Simulation summary

Q: What does GGA-PBE give for TiSiC2 (P3m1, no. 156)?
A: The theoretical band gap is 0.95 eV.

Experiment gives MgCrO4 (Cmcm) a volume of 11.78 Å³/atom (diffraction).
Q: What does PET-OMAD-S (machine-learned potential) give for MgCrO4 (magnesium chromate(VI)) (Cmcm, no. 63)?
A: The volume is 12.1 Å³ per atom.

Task: estimate the PBE+D3(BJ) result for BiSbSe2Te (R3m).
Answer: lowest optical phonon at the zone centre (negative if imaginary) 46.23 cm⁻¹

Q: What does GGA-PBEsol give for SnSiO4 (P21, no. 4) (at 7.5 GPa)?
A: The density is 5.139 g/cm³, the mean distance to the nearest neighbour is 1.785 Å, the longest distance from Si to its first shell of neighbours is 1.715 Å and the change in volume is -22.75 %.

Measurements on GaN (P63mc) find a formation enthalpy of -160 kJ/mol (298 K, thermochemical tables).
Task: estimate the PBE+D3(BJ) result for zinc-blende gallium(III) nitride.
Answer: formation energy -0.59 eV per atom

Q: What does PBE+D3(BJ) give for Al2AsPO8 (P222, no. 16) (-2.4% biaxial strain in the (100) plane, other dimensions held)?
A: The mean distance to the nearest neighbour is 1.679 Å, the shortest distance from P to its first shell of neighbours is 1.571 Å and the longest distance from P to its first shell of neighbours is 1.571 Å.

Task: estimate the GGA-PBEsol result for AgCu6In5 (P3m1, no. 156) (at 2 GPa).
Answer: density of states within about 0.4 eV of the Fermi level 0.342 states/eV per atom

In the lab, Te (P3121) shows a bulk modulus of 23 GPa (298 K, isothermal).
Task: estimate the SevenNet-l3i5 (machine-learned potential) result for Te (tellurium) (Pm-3m, no. 221).
Answer: bulk modulus 46 GPa

Task: estimate the GGA-PBEsol result for YAu2 (I4/mmm, no. 139).
Answer: density of states within about 0.2 eV of the Fermi level 0.356 states/eV per atom, mean Fermi velocity 6.644 10⁵ m/s, Drude plasma energy (mean over directions) 4.882 eV, Drude plasma energy (in the basal plane) 4.851 eV, Drude plasma energy (along c) 4.945 eV and resistivity times mean free path, ρλ (mean over directions) 15.42 10⁻¹⁶ Ω m²

Task: estimate the r²SCAN+rVV10 result for AlBNP (P-6m2, no. 187).
Answer: volume 14.8 Å³ per atom

Q: What does GGA-PBE give for ScIn3N4 (Cm, no. 8)?
A: The theoretical smallest direct gap is 0.658 eV.

Q: What does DFT-LDA give for GeSi3 (P3m1, no. 156)?
A: The lowest optical phonon at the zone centre (negative if imaginary) is 80.48 cm⁻¹.

Task: estimate the GGA-PBEsol result for Ba2ZnTeO6 (Fm-3m, no. 225) (+2% biaxial strain in the (001) plane).
Answer: mean electron effective mass 0.20 electron masses

Task: estimate the r²SCAN result for Ta2V3MoC6 (P3m1).
Answer: density of states within about 0.4 eV of the Fermi level 0.458 states/eV per atom

Q: What does GGA-PBEsol give for ZrSiC2 (R3m) (at 5 GPa)?
A: The lattice constant a is 3.256 Å, the lattice constant c is 66.77 Å, the density is 4.658 g/cm³, the mean distance to the nearest neighbour is 1.962 Å, the shortest distance from Zr to its first shell of neighbours is 2.081 Å and the longest distance from Zr to its first shell of neighbours is 2.224 Å.

Task: estimate the GGA-PBE result for SrFeNO2 (P4/mmm) (+2% biaxial strain in the (001) plane).
Answer: net magnetic moment 0.40 μB per atom

Task: estimate the GGA-PBEsol result for a 2D slab of ZrTiSeS3O2 (+1% biaxial strain in its plane) (remark: doubtful).
Answer: ionization potential 5.32 eV

Experimentally, ZnMn2O4 (I41/amd) has a volume of 10.80 Å³/atom (diffraction).
Task: estimate the GGA-PBE result for hetaerolite (zinc manganese oxide).
Answer: volume 11.2 Å³ per atom

Task: estimate the GGA-PBE result for RuNi2 (Fm-3m, no. 225) (remark: doubtful).
Answer: mean Fermi velocity 1.803 10⁵ m/s

Task: estimate the TASK result for Ge2SSe (Pmn21, no. 31) (+2.4% biaxial strain in the (010) plane).
Answer: mean electron effective mass 0.29 electron masses

Task: estimate the PBE+U result for Eu3Ag6Pb5 (Pmmn, no. 59).
Answer: net magnetic moment 1.54 μB per atom

Q: What does GGA-PBEsol give for YGaAlN3 (Cm) (+3% shear strain between [001] and [100])?
A: The energy relative to the unstrained cell is 3.206 meV/atom and the shear stress is 2.688 GPa.

Task: estimate the GGA-PBEsol result for Tl2Ga2SeTe3 (Cmmm, no. 65).
Answer: volume 29.2 Å³ per atom

Experiment gives MgZnO2 (alloy, P63mc) a band gap of 4.5 eV (film).
Q: What does GGA-PBEsol give for MgZnO2 (P3m1, no. 156) (+1% biaxial strain in the (11-20) plane)?
A: The theoretical smallest direct gap is 1.626 eV.

Q: What does GGA-PBEsol give for ZrCr2N3 (I4/mmm, no. 139) (remark: not the ground state)?
A: The lowest optical phonon at the zone centre (negative if imaginary) is -234.8 cm⁻¹.

Task: estimate the GGA-PBE result for YScSi (I4/mmm, no. 139).
Answer: volume 22.9 Å³ per atom

Q: What does GLLB-SC give for MgPb2S2Se (Imm2, no. 44) (+1.5% biaxial strain in the (100) plane)?
A: The mean electron effective mass is 0.28 electron masses.

Q: What does MACE-MPA-0 (machine-learned potential) give for MoRu2Co (P-6m2, no. 187)?
A: The volume is 13.6 Å³ per atom.

Q: What does GGA-PBE give for SnGeO4 (Cc, no. 9)?
A: The density is 3.120 g/cm³, the mean distance to the nearest neighbour is 1.823 Å, the lattice constant a is 12.63 Å, the lattice constant b is 8.991 Å, the lattice constant c is 5.228 Å and the β of the conventional cell is 113.7 °.

Q: What does GGA-PBE give for SnZnO2 (P3m1, no. 156)?
A: The mean electron effective mass is 0.48 electron masses.

Task: estimate the HSEsol result for In2GeSiO7 (Cm, no. 8).
Answer: theoretical band gap 3.89 eV

Q: What does PBE+D3 give for SnGe (R3m, no. 160) (+1.6% biaxial strain in the (0001) plane)?
A: The volume is 31.1 Å³ per atom.